Simulation summary

Formula  Symmetry  System  Method  Volume [Å³ per atom]  experiment
RhSb  Pnma  no spin  r2SCAN+rVV10  18  RhSb (Pnma): volume = 18.26 Å³/atom (diffraction)